Computed values

Formula; Space group; Functional; V/N [A^3/atom]; expt.
Li2SrGeTe4; I-42m, #121; r2SCAN; 30.8; -
Li2VF4; Imma, #74; r2SCAN; 10.5; -
Cu2ZnSnSeS3; Cm, #8; r2SCAN; 20.6; -
Pd5Se4; P21/c; r2SCAN; 18.8; -
AlSiCN; P3m1; optB86b-vdW; 10.5; -
YCrO4; I41/amd; r2SCAN; 13.2; volume = 13.17 Å³/atom (diffraction)
Ruddlesden–Popper Gd2Ti2O5S2; -; r2SCAN; 15.1; -
Mn3O4; I41/amd; r2SCAN; 11.1; volume = 11.16 Å³/atom (diffraction)